Simulation summary

When Sr24CoIr7O48 (space group P-1, #2) is calculated with r2SCAN meta-GGA (remark: the magnetic order is undecided), the largest local moment is 1.42 μB, the saturation magnetization is 0.00 T and the energy by which FM order is favored over the best competing order is -13 meV per magnetic atom.
We ran r2SCAN meta-GGA on Gd2Ni2Al (space group Immm) and found that its bulk modulus K is 91 GPa.
We ran r2SCAN+rVV10 on Ta3Se4 (space group R-3) and found that its net spin moment is 0.0 μB/atom.
When BeIn2Se4 (space group I-4) is calculated with r2SCAN+rVV10, the crystallographic density D_x is 5.24 g/cc, the E_compound − E_competing phases is 1 meV per atom and the cohesive energy is 3.59 eV atom⁻¹.
When PtSe (space group R-3m, #166) is calculated with r2SCAN+rVV10, the calculated VBM–CBM gap is 0.0 eV.
We ran PBE0 on Ba8Sr23IrO32 (space group Pmmm, #47) (remark: the magnetic order is undecided) and found that its net spin moment is 0.0 μB/atom.
We ran r2SCAN+rVV10 on the (021) face of SmBr3 (space group Cmcm, #63) and found that its surface formation energy is 0.2 J/m².
We ran r2SCAN meta-GGA on Y2CoRu3 (space group R-3m) and found that its bulk modulus K is 155 GPa.
We ran r2SCAN+rVV10 on the (213) face of AgCuZnSnTe4 (space group I-4, #82) and found that its surface formation energy is 0.5 J/m².
We ran r2SCAN+U on Na4NpO5 (space group I4/m) and found that its largest local moment is 1.02 μB, its saturation magnetization is 0.00 T and its energy by which FM order is favored over the best competing order is -3 meV per magnetic atom.
We ran r2SCAN meta-GGA on the (11-20) face of FeCo6Ga5 (space group P-3m1, #164) and found that its N2 adsorption energy ΔE_ads in the molecular state from r2SCAN is -0.61 eV.
We ran r2SCAN meta-GGA on La4Ti5Si4O22 (space group C2/m, #12) and found that its bulk modulus K is 161 GPa.
When Ag8In7TcTe8Se8 (space group C2, #5) is calculated with r2SCAN+rVV10, the cell volume per atom is 30 Å³/atom.
When interstitial O in CaO is calculated with the study of a defect (r2SCAN, against HSE06's band edges), the ΔE_f of the defect at midgap under optimal growth conditions for its formation is 2.50 eV and the midgap interstitial formation energy E_form relative to the elemental phase is 1.40 eV.
When the (10-13) face of LuCu2Ga (space group P6_3/mmc, #194) is calculated with r2SCAN meta-GGA, the surface formation energy is 1.5 J/m².
When LaIrO4 (space group P21/c) is calculated with r2SCAN meta-GGA, the bulk modulus K is 115 GPa.
We ran r2SCANh on Zn16Hf7ZrO32 (space group C2/m) and found that its crystallographic density D_x is 6.77 g/cc and its E_compound − E_competing phases is 68 meV per atom.
We ran r2SCAN meta-GGA on the (001) face of CaZrMn4Si4 (space group P4/mmm, #123) and found that its surface formation energy is 1.5 J/m².
We ran r2SCAN meta-GGA on TcGaSi (space group P4/nmm, #129) and found that its formation energy from the elements is -0.5 eV atom⁻¹.
When the (112) face of rhodarsenide (Rh2As) is calculated with DFT (PBEsol), the work function φ is 4.8 eV.
We ran r2SCAN+rVV10 on the (101) face of Pb2AuI7 (space group P-1, #2) and found that its surface formation energy is 0.2 J/m².
We ran r2SCAN meta-GGA on alpha-PbAlO(BO3) and found that its O vacancy formation energy E_vac at the surface is 5.74 eV.
We ran r2SCAN meta-GGA on Sr4Hg3Sb (space group I4/mmm, #139) and found that its net spin moment is 0.0 μB/atom.
When Ti3GaC (space group Pm-3m, #221) is calculated with DFT (PBEsol), the shear modulus μ is 106 GPa and the Young's modulus (Y) is 263 GPa.
When YFe5Al7 (space group Imm2, #44) is calculated with r2SCAN meta-GGA, the formation energy from the elements is -0.4 eV atom⁻¹.
When Cs2HgPdBr6 (space group I4/mmm) is calculated with r2SCAN+rVV10, the contribution of {001} to the surface area of the equilibrium crystal shape (ECS) is 2.1 %.
When TiTa6W5 (space group Immm, #71) is calculated with RPBE, the energy of oxygen adsorption with the revised Perdew–Burke–Ernzerhof (RPBE) functional is -2.74 eV and the ΔE_O* − ΔE_CO* from RPBE is -0.13 eV.
We ran r2SCAN meta-GGA on Ni5Rh6 (space group P-1, #2) and found that its net spin moment is 0.8 μB/atom.
When the (110) face of Zr2TiRh3 (space group Immm, #71) is calculated with r2SCAN meta-GGA, the work function φ is 4.0 eV.
We ran r2SCAN+D4 on Td-MoTe2 (without spin polarization) and found that its formation energy from the elements is -0.3 eV atom⁻¹. In experiments on MoTe2 (P21/m), the formation enthalpy is -84 kJ/mol (powder, 298.15 K, quoted from O'Hare and Hope).
When LaRuGe (space group P4/nmm, #129) is calculated with r2SCAN meta-GGA, the formation energy from the elements is -0.7 eV atom⁻¹.
We ran RPBE on the (10-10) face of CeCo3Cu2 (space group P6/mmm, #191) and found that its energy of hydrogen adsorption with the revised Perdew–Burke–Ernzerhof (RPBE) functional is -0.86 eV.